First-principles data

Q: What does revTPSS give for YPbNI2 [P-6m2] (remark: doubtful)?
A: The density of states within about 0.2 eV of the Fermi energy is 0.251 states/eV per atom.

Q: What does PBE give for ordered In₀.₂₅Ga₀.₇₅As [Cm, no. 8]?
A: The minimum first-shell coordination distance d_min of As is 2.478 Å and the longest As–neighbour distance in the first coordination sphere is 2.642 Å.

Task: estimate the PBE result for InBSeF4 [F-43m] (remark: doubtful).
Answer: lowest optical phonon frequency at Γ (imaginary shown as negative) -42.56 cm-1

Q: What does PBEsol give for cuprite (red copper oxide) (+6.75% shear strain between [001] and [110])?
A: The lowest optical phonon frequency at Γ (imaginary shown as negative) is 59.00 cm-1.

Q: What does PBEsol give for κ-Ga2O3 [Pna21]?
A: The effective mass of electrons is 0.23 mₑ.
Experimentally, Ga2O3 (β, C2/m) has an electron mass of 0.28 m_e (isotropic average, n-type, optical Hall effect).

Q: What does PET-OMat-S (machine-learned potential) give for Sc6BSnSi [P-6] (remark: without LO-TO splitting)?
A: The maximum zone-center phonon frequency (no LO-TO splitting) is 426 cm-1.

Q: What does PET-OMAD-S (machine-learned potential) give for IrRhPt6 [P-6m2]?
A: The polycrystalline shear modulus in the Voigt-Reuss-Hill approximation is 65.49 GPa, the aggregate Young's modulus Y (VRH) is 182.4 GPa, the elastic stiffness constant C11 is 438.1 GPa, the elastic stiffness constant C12 is 233.0 GPa, the elastic stiffness constant C13 is 207.1 GPa and the elastic stiffness constant C33 is 392.6 GPa.

Q: What does SevenNet-0 (machine-learned potential) give for ordered Na₀.₅Li₀.₅NbO₃ [R32, no. 155] (remark: without LO-TO splitting)?
A: The maximum zone-center phonon frequency (no LO-TO splitting) is 861 cm-1.

Task: estimate the MACE-MPA-0 (machine-learned potential) result for AlNb₆SiC₄ [P-6m2, no. 187].
Answer: ΔEf -0.57 eV/atom

Task: estimate the LDA result for CdMnSe2 [Cm] (-1.6% biaxial strain in the (010) plane).
Answer: hole conductivity effective mass (directional harmonic mean) 0.555 mₑ and largest atomic spin magnetic moment 4.519 Bohr magnetons

Q: What does PBE give for magnesium gallium aluminum oxide (MgGaAlO₄) [Imma, no. 74]?
A: The longest Al–neighbour distance in the first coordination sphere is 1.956 Å.

Q: What does PBE0@PBE give for ordered In₀.₂₅Ga₀.₇₅N [P3m1, no. 156]?
A: The calculated electronic band gap is 2.51 eV.
Experiment gives In0.25Ga0.75N (alloy, wurtzite, P63mc) a band gap of 2.71 eV (film, spectroscopic ellipsometry).